Simulation summary

formula	space group	system	functional	remark	result	expt.
NbN	Fm-3m	-	r2SCAN+SOC	-	electronic DOS in a window of about ±0.2 eV centered on the Fermi energy 0.476 states/eV per atom	-
Cu3Li3PAs	#156	uniaxial strain ε = -1% along [1-100]	PBEsol	-	strain averaged over the two transverse directions 0.384 %	-
Hf2SnSiO8	I-4m2	+1.5% biaxial strain in the (100) plane	PBEsol	-	softest optical mode frequency at q = 0 (negative if unstable) -39.33 cm^-1; mean clamped-ion dielectric constant 4.409; direction-averaged n(0) 2.100	-
ordered Al0.75Ga0.25P	#8	uniaxial strain ε = +3.6% along [010]	HSE06@PBE	-	theoretical minimum direct band gap 2.164 eV	-
Mn5Sm2Si8	#164	-	PBE	-	lattice parameter along the a axis 3.965 Å; lattice constant c 16.65 Å	-
ZrSnSe4	P-4m2	at 2 GPa	LDA	-	cell volume per atom 23.4 A^3/atom	-
β-TiPt	-	-	PBE	-	cell volume per atom 16.0 A^3/atom	volume = 16.26 Å³/atom (diffraction)
magnesium thiochromite	#227	P = 5 GPa	LDA	-	largest on-site spin moment 2.741 μB	-
thallium lead triiodide	#63	-	PET-MAD-S 1.6 (machine-learned potential)	-	cell volume per atom 42.2 A^3/atom	volume = 40.81 Å³/atom (diffraction)
L12 GaFe3	-	-	revTPSS	-	cell volume per atom 11.7 A^3/atom	volume = 12.45 Å³/atom (diffraction)
NbZrBaKO6	#216	-0.8% (001) biaxial strain	PBEsol	-	softest optical mode frequency at q = 0 (negative if unstable) 80.72 cm^-1; mean clamped-ion dielectric constant 5.345; direction-averaged n(0) 2.312; Δn (n_e − n_o) -0.001	-
CuRuLa2Sb4	#115	-0.5% (100) biaxial strain	PBEsol	-	electronic DOS in a window of about ±0.2 eV centered on the Fermi energy 0.730 states/eV per atom; largest on-site spin moment 0.000 μB	-
face-centered cubic gold	-	+1.6% (001) biaxial strain	revPBE	-	electronic DOS in a window of about ±0.2 eV centered on the Fermi energy 0.285 states/eV per atom; mean Fermi velocity ⟨v_F⟩ 13.63 10⁵ m/s; energy relative to the unstrained structure -0.239 meV per atom; mean biaxial stress (tension positive) 0.349 GPa	-
ordered Hf0.5Zr0.5O2	#59	-	PBE	-	longest Zr–neighbour distance in the first coordination sphere 2.077 Å	-
ordered AlTa0.5Nb0.5O4	#8	+2% (010) biaxial strain	PBE	doubtful	electron effective mass 1.76 m_e	-
Pb2SnSe2Te	#164	-	SevenNet-l3i5 (machine-learned potential)	-	Voigt–Reuss–Hill shear modulus 21.60 GPa; Young's modulus (Voigt–Reuss–Hill average) 55.58 GPa; C11 70.99 GPa; C12 25.09 GPa; C13 34.68 GPa; C33 59.89 GPa	-
HfTiSe2Te2	-	sheet, +1% uniaxial strain along a shortest lattice vector	PBE	-	resulting in-plane strain in the transverse direction -0.211 %	-
TlGaO2	P4mm	-	rev-vdW-DF2	doubtful	hole conductivity effective mass (directional harmonic mean) 1.184 m_e	-
PdNb2ZrSi4	#6	-	PET-OMAD-S (machine-learned potential)	without LO-TO splitting	maximum zone-center phonon frequency (no LO-TO splitting) 427 cm^-1	-
ordered Ge0.5Si0.5O2	#216	-	PBEsol	-	Voigt–Reuss–Hill shear modulus 41.03 GPa; Young's modulus (Voigt–Reuss–Hill average) 111.5 GPa; C11 159.6 GPa; C12 117.5 GPa; C44 63.94 GPa	-
ordered PbHf0.5Ti0.5O3	#99	uniaxial strain ε = -1% along [001]	PBEsol	-	strain averaged over the two transverse directions 0.250 %	-
PdPt3GeSi3	#6	+3% (100) biaxial strain	PBEsol	-	lattice parameter along the a axis 5.455 Å; cell parameter along the b axis 3.717 Å; lattice constant c 6.166 Å; theoretical density 11.27 g/cm³; mean nearest-neighbor separation 2.438 Å; shortest Pd–X distance (X in the first shell) 2.427 Å	-
w-BN	P63mc	-	r2SCAN	-	theoretical minimum direct band gap 8.895 eV	BN (hexagonal (h-BN), P63/mmc): smallest direct gap = 6.4 eV (film, 300 K, photocurrent spectroscopy)
ordered In0.25Ga0.75S	#156	-	LDA	-	hole conductivity effective mass (directional harmonic mean) 0.348 m_e	-